Simulation summary

With rVV10, we obtain for R-Nb2O5 (space group C2/m) a volume per atom of 14 Å³/atom. As measured, it has a volume of 14.64 Å³/atom (diffraction).